{"compound": "Cu2MnZrS4", "space_group": "No. 42", "system": "Va_Cu[0], 32-atom cell, from the pure elements", "method": "MACE-MPA-0 (machine-learned potential)", "formation enthalpy [eV]": 0.61}
{"compound": "TiPdNiAl", "space_group": "No. 216", "system": "Ti_Ni[0], 32-atom cell, from the pure elements", "method": "HSE", "remark": "doubtful: it includes the strain energy of another functional's geometry", "formation enthalpy [eV]": 0.25}
{"compound": "tetragonal CaTiO3", "space_group": "I4/mcm", "method": "r²SCAN", "average volume per atom [Å³/atom]": 11.2, "experiment": "volume 11.76 Å³/atom (298 K, diffraction)"}
{"compound": "Pt2CuGa", "space_group": "I4/mmm", "system": "(100) surface, 6.0 Å film", "method": "HISS+SOC", "calculated energy band gap [eV]": 0.00}
{"compound": "Ca2Cu3ZnGe4", "space_group": "No. 115", "method": "DFT-LDA", "average DOS within approximately ±0.4 eV of the Fermi level [states/eV per atom]": 0.326}
{"compound": "LaPd2Au", "space_group": "No. 51", "method": "GGA-PBEsol", "wavenumber of the lowest-lying optical phonon at the Brillouin zone centre (negative if imaginary) [1/cm]": 27.48}
{"compound": "CsCaHClF", "space_group": "No. 47", "method": "HISS", "calculated energy band gap [eV]": 5.16}
{"compound": "Nb2Mo3N5", "space_group": "No. 187", "system": "C_N (site 3 of 3), 1 in 20", "method": "r²SCAN", "a-axis lattice constant [angstrom]": 2.907, "length of lattice vector c [angstrom]": 14.21, "doped-site bond distance d_avg, averaged over the 6 nearest neighbours [angstrom]": 2.174, "relative change in mean atomic volume [%]": 0.090}
{"compound": "ScAgSe2(010) slab", "space_group": "No. 19", "system": "9.8 Å film", "method": "HISS", "valence band maximum below the vacuum level [eV]": 6.60}
{"compound": "BaSr2Ru3O9", "space_group": "No. 160", "method": "MS1", "remark": "doubtful: it includes the strain energy of another functional's geometry", "heat of formation [eV atom⁻¹]": -1.87}
{"compound": "GaAlB2P4(010) slab", "space_group": "No. 8", "system": "3.5 Å film", "method": "r²SCAN", "calculated energy band gap [eV]": 1.82}
{"compound": "Mg2ScNbO6", "space_group": "No. 146", "system": "Sn_Nb, 1 in 4", "method": "MACE-MPA-0+D3(BJ) (machine-learned potential)", "energy of substitution [eV]": 4.20}
{"compound": "Al5GaS6", "space_group": "No. 8", "method": "HSE06+D3(BJ)", "remark": "doubtful: it includes the strain energy of another functional's geometry", "alloy formation enthalpy from the C2/m parent compounds GaS and AlS [meV atom⁻¹]": 1.553}
{"compound": "fergusonite yttrium niobate", "space_group": "No. 15", "system": "In_Y, 1 in 4", "method": "DFT-LDA", "calculated largest Eg near the Fermi energy [eV]": 3.074, "calculated energy separation between the highest filled and lowest empty states [eV]": 3.074, "experiment": "undoped YNbO4 (C2/c): band gap 4.1 eV (powder, absorption edge and luminescence excitation)"}
{"compound": "NbIrCuAl", "space_group": "F-43m", "system": "Ge substituting for Al, 1 in 8", "method": "r²SCAN", "calculated energy separation between the highest filled and lowest empty states [eV]": 0.000}
{"compound": "MgBi2O4(010) slab", "space_group": "No. 12", "system": "5.0 Å film", "method": "r²SCAN", "valence band maximum below the vacuum level [eV]": 5.17}